[r2SCAN] ordered TiW0.5Mo0.5Si2 [Pmm2], (001) plane strained biaxially by +3%, remaining dimensions unchanged: density of states N(E) averaged over approximately EF ± 0.2 eV = 0.394 states/eV per atom
[revPBE] L10 PdFe: density of states N(E) averaged over approximately EF ± 0.2 eV = 0.679 states/eV per atom, mean magnitude of the group velocity on the Fermi surface = 4.726 10⁵ m/s, spin polarization around the Fermi energy = -61.05 %, highest spin magnetic moment among all atomic sites = 3.034 Bohr magnetons [measured: ordered moment 3.01 μB (for Fe, extrapolated from room temperature to 0 K, by neutron diffraction)]